Simulation summary

When ordered HgTe0.75Se0.25 [P-43m, cubic] is calculated with LDA (remark: doubtful), the G_Hill is 11.46 GPa, the VRH-averaged elastic modulus E is 31.88 GPa, the C11 is 57.09 GPa, the C12 is 44.54 GPa, the C44 is 17.14 GPa and the ν (Hill average) is 0.391.
Measurements on unstrained CoFe (Pm-3m) find a volume of 11.66 Å³/atom (diffraction). When CoFe [Cmmm, orthorhombic] (-1% uniaxial strain along [001]) is calculated with PBEsol, the mean atomic volume is 11 Å3/atom.
We ran r2SCAN on Au3In5Sn3Sb [Amm2, orthorhombic] (remark: doubtful: it includes the strain energy of another functional's geometry) and found that its E_f is -0.1 eV atom⁻¹.
We ran PET-MAD-S 1.6 (machine-learned potential) on Y2Sc2Al3N7 [R-3m, rhombohedral] (+1.8% shear strain between [1-100] and [0001]) and found that its E(ε) − E(0) is 1.537 meV atom⁻¹ and its shear component of the stress tensor is 2.513 GPa.
We ran PBE on HfSnS4 [P-4m2, tetragonal] (remark: doubtful) and found that its average DOS within approximately ±0.2 eV of the Fermi level is 0.116 states/eV per atom.
We ran r2SCAN on PbSc2ZrO6 [R32] and found that its E_f is -3.1 eV atom⁻¹.
When FePt3 (isoferroplatinum, Pm-3m) is measured, the density is 18.41 g/cm³ (calculated from X-ray cell). When FePt3 [P4/mmm, tetragonal] is calculated with PBEsol, the a is 3.874 angstrom, the c-axis lattice parameter is 3.826 angstrom, the density is 18.54 g/cm^3 and the ⟨dNN⟩ is 2.723 angstrom.
When Sr2ZrSnO6 [I4/m] (+2.25% biaxial strain in the (001) plane, other dimensions held) is calculated with r2SCAN, the E(ε) − E(0) is 14.02 meV atom⁻¹ and the avg. in-plane stress (+ = tension) is 7.240 GPa.
In experiments on unstrained Li2SO4 (P21/c), the volume is 11.70 Å³/atom (diffraction). When monoclinic Li2SO4 (-1% uniaxial strain along [010]) is calculated with PBE, the mean atomic volume is 12 Å3/atom.
We ran HSE06@PBE on Y3GaN4 [P3m1] (at 4 GPa) and found that its calculated band gap is 1.7 eV.
We ran r2SCAN on ordered Cd0.5Zn0.5In2O4 [F-43m, cubic] (+1.5% uniaxial strain along [001]) (remark: doubtful) and found that its harmonic mean of the directional hole effective masses is 2.601 m₀.
When a 2D form of Bi2Te3 (+0.75% biaxial strain in its plane) is calculated with LDA, the electron affinity χ is 4.7 eV.
In the lab, PbSO4 (Pnma) shows a formation enthalpy of -219.5 kcal/mol (single crystal, 298 K). We ran PW91 on PbSO4 [Pmn2_1, orthorhombic] (remark: doubtful: it includes the strain energy of another functional's geometry) and found that its E_f is -1.5 eV atom⁻¹.
We ran PBEsol on Ga2AlP3 [Cc] and found that its density is 3.550 g/cm^3, its ⟨dNN⟩ is 2.357 angstrom, its a is 6.673 angstrom, its length of lattice vector b is 11.56 angstrom, its c-axis lattice parameter is 6.673 angstrom and its conventional unit cell angle β is 109.5 deg.
When TiCoBi [F-43m, cubic] is calculated with PET-OMat-S (machine-learned potential), the E_f is -0.3 eV atom⁻¹.
We ran PBEsol on RuCuAl2 [Amm2, orthorhombic] (-3% biaxial strain in the (001) plane, other dimensions held) and found that its calculated band gap is 0.0 eV.
When CdFeCoO4 [Imma] is calculated with r2SCAN, the largest single-site spin moment (m_max) is 4.120 μ_B.
We ran PBE on Zr5CN4 [R-3m, rhombohedral] and found that its mean atomic volume is 12 Å3/atom.
When ordered AlP0.25As0.5Sb0.25 [P3m1, trigonal] (on the lattice of Ga4PAs2Sb) is calculated with PBEsol, the calculated band gap is 0.5 eV.
We ran PBE on YInN2 [R-3m, rhombohedral] and found that its conduction-band effective mass is 0.17 m₀.
We ran SevenNet-0 (machine-learned potential) on ordered Si0.5Ge0.25Sn0.25 [P3m1, trigonal] (+2% biaxial strain in the (0001) plane) and found that its E(ε) − E(0) is 6.276 meV atom⁻¹ and its avg. in-plane stress (+ = tension) is 1.974 GPa.
When ordered Ge0.25Si0.75O2 [C2/m, monoclinic] (-1.5% biaxial strain in the (100) plane) is calculated with rigid-ion Morse (force field), the E(ε) − E(0) is 7.488 meV atom⁻¹ and the avg. in-plane stress (+ = tension) is -9.373 GPa.
We ran PBEsol on Mg3Zn4O7 [R3m, rhombohedral] (R3m order with 14% unlike pairs) and found that its E_f is -2.0 eV atom⁻¹.
When MnTaN2 [P-6m2, hexagonal] is calculated with PBE (remark: not the ground state), the mean atomic volume is 10 Å3/atom.